Calculated properties

TiCo2P2 in I4/mmm | DFT-r2SCAN | volume: 11.9 Å³ per atom
Hf3TiNb2CoSb2 in Amm2 | r²SCAN+rVV10 | volume: 18.9 Å³ per atom
Sc3RuAl3Sn2 in P-62m | DFT-r2SCAN | volume: 19.6 Å³ per atom
Nb3Ag2 in I4/mmm | DFT-PBEsol | volume: 17.2 Å³ per atom
MgBi2Te4 in R-3m | rVV10 | volume: 33.6 Å³ per atom
Ti6Pb2O in P-3m1 | DFT-PBEsol | volume: 16.1 Å³ per atom
MgHg4SeTe4 in Imm2 | DFT-PBEsol | volume: 32.9 Å³ per atom
Ni2Cu7 in P-31m | r²SCAN+rVV10 | volume: 11.0 Å³ per atom
Be2SnSiAs4 in I-4 | DFT-PBEsol | volume: 20.4 Å³ per atom
Pd10ZnAg in C2/m | DFT-r2SCAN | volume: 15.0 Å³ per atom
ZrAgIn2 in P4/mmm | DFT-r2SCAN | volume: 20.8 Å³ per atom
W3SiO8 in Immm | DFT-r2SCAN | volume: 10.2 Å³ per atom
AgNCS in P21/m | HSE06+D3 | volume: 18.7 Å³ per atom [lab value: AgNCS (C2/c): volume = 18.00 Å³/atom (293 K, diffraction)]
LaLu3Te2SeS in Pm | DFT-PBEsol | volume: 24.6 Å³ per atom
Sc3RhNi2Si2Ge in Pm | DFT-PBEsol | volume: 14.9 Å³ per atom
SrAs2S6 in P-31m | DFT-HSE06 | volume: 23.4 Å³ per atom
Cd2HgZn2S5 in Cm | SevenNet-0 (machine-learned potential) | volume: 23.8 Å³ per atom
Sr2TiMoO6 in P4/mmm | SevenNet-0 (machine-learned potential) | volume: 12.9 Å³ per atom
W5Mo3 in P4/mmm | DFT-r2SCAN | volume: 15.8 Å³ per atom
Mg2CdZnTe4 in R3m | DFT-HSE06 | volume: 32.9 Å³ per atom
Mg3CuAl3Ge2 in P-62m | DFT-PBEsol | volume: 17.2 Å³ per atom
Ir3PtGa4 in P4/mmm | MACE-MPA-0 (machine-learned potential) | volume: 14.4 Å³ per atom
LaPt in Cmcm | DFT-r2SCAN | volume: 25.3 Å³ per atom
BaSrNi2O6 in P-6m2 | r²SCAN+rVV10 | volume: 12.4 Å³ per atom